Computed values

We ran r2SCAN+rVV10 on monoclinic K<sub>3</sub>NaSn<sub>4</sub>S<sub>6</sub> (Cm) and found that its volume per atom is 28.1 Å³/atom.
We ran r²SCAN on CsAu2Zn (R-3m) and found that its volume per atom is 29.6 Å³/atom.
We ran r2SCAN+rVV10 on trigonal KAu<sub>3</sub>SnSi<sub>2</sub>Te<sub>6</sub> (P312) and found that its volume per atom is 31.1 Å³/atom.
When Sr4SiBi4 (P-43n) is calculated with r2SCAN+rVV10, the volume per atom is 36.0 Å³/atom.
We ran r2SCAN+rVV10 on tetragonal WSbOF<sub>9</sub> (P4/n) and found that its volume per atom is 13.2 Å³/atom.
We ran r2SCAN+rVV10 on trigonal ZrSnSi<sub>2</sub>Se<sub>6</sub> (P312) and found that its volume per atom is 26.3 Å³/atom.
We ran r²SCAN on triclinic SrCaGeTa<sub>4</sub>Si<sub>7</sub>O<sub>28</sub> (P1) and found that its volume per atom is 14.3 Å³/atom.
We ran r²SCAN on hexagonal Sc<sub>2</sub>TaB<sub>6</sub> (P6/mmm) and found that its volume per atom is 9.6 Å³/atom.
When orthorhombic Ga<sub>2</sub>Te<sub>5</sub> (Cmc2<sub>1</sub>) is calculated with r2SCAN+rVV10, the volume per atom is 32.4 Å³/atom.
We ran r²SCAN on rhombohedral IrAlSi<sub>6</sub> (R-3m) and found that its volume per atom is 18.5 Å³/atom.
When Mg3GaN (Pm-3m) is calculated with PBEsol, the volume per atom is 15.5 Å³/atom.
We ran r²SCAN on cubic HfTiV<sub>4</sub> (F-43m) and found that its volume per atom is 16.1 Å³/atom.
When trigonal Tl<sub>2</sub>MgNiAl<sub>10</sub>F<sub>36</sub> (P3m1) is calculated with r²SCAN, the volume per atom is 14.0 Å³/atom.
When rhombohedral AuSbTe<sub>3</sub> (R-3m) is calculated with r2SCAN+D4, the volume per atom is 28.0 Å³/atom.
We ran r²SCAN on Y6WO12 (R-3) and found that its volume per atom is 13.5 Å³/atom. Experiment gives it a volume of 13.48 Å³/atom (diffraction).
We ran r²SCAN on hexagonal BaCa<sub>2</sub>SbN (P6<sub>3</sub>/mmc) and found that its volume per atom is 26.0 Å³/atom.
When cubic CaF<sub>2</sub> (Fm-3m) is calculated with PBE0, the volume per atom is 13.6 Å³/atom. When it is measured, the volume is 13.59 Å³/atom (diffraction).
We ran r²SCAN on TiTaMo (C2/m) and found that its volume per atom is 16.7 Å³/atom.
When CaSnN2 (I4_1/amd) is calculated with r2SCAN+rVV10, the volume per atom is 13.2 Å³/atom.
We ran r²SCAN on antiperovskite Ni<sub>3</sub>InN and found that its volume per atom is 11.3 Å³/atom.
When MgCdAs4 (F222) is calculated with r2SCAN+rVV10, the volume per atom is 24.4 Å³/atom.
We ran r²SCAN on orthorhombic Ca<sub>6</sub>NbO<sub>8</sub> (Cmmm) and found that its volume per atom is 14.0 Å³/atom.
We ran r2SCAN+U on triclinic AgCu<sub>4</sub>Ta<sub>3</sub>O<sub>12</sub> (P-1) and found that its volume per atom is 10.8 Å³/atom.
When Li3Mn4CoNi4Si4 (P-43m) is calculated with r²SCAN, the volume per atom is 11.6 Å³/atom.
When tetragonal SrBiHfO<sub>4</sub> (I4mm) is calculated with r²SCAN, the volume per atom is 15.4 Å³/atom.
We ran HSE06 on hexagonal Mg<sub>8</sub>ZnN<sub>6</sub> (P6<sub>3</sub>/mcm) and found that its volume per atom is 12.4 Å³/atom.
When monoclinic Cu<sub>2</sub>TaNbO<sub>6</sub> (C2/m) is calculated with r2SCAN+U, the volume per atom is 13.8 Å³/atom.
When Nb2SiTe4 (P21/c) is calculated with r2SCAN+rVV10, the volume per atom is 26.0 Å³/atom.
We ran r2SCAN+rVV10 on LaBe2N2 (P4/mbm) and found that its volume per atom is 11.7 Å³/atom.
We ran r2SCAN+U on orthorhombic Cu<sub>2</sub>MnTi<sub>2</sub>O<sub>8</sub> (Pmn2<sub>1</sub>) and found that its volume per atom is 10.6 Å³/atom.
When triclinic Y<sub>8</sub>Si<sub>6</sub>H<sub>7</sub>Br<sub>8</sub>F<sub>21</sub> (P1) is calculated with r²SCAN, the volume per atom is 17.6 Å³/atom.
We ran r²SCAN on ThBeSbN (P4/nmm) and found that its volume per atom is 19.8 Å³/atom.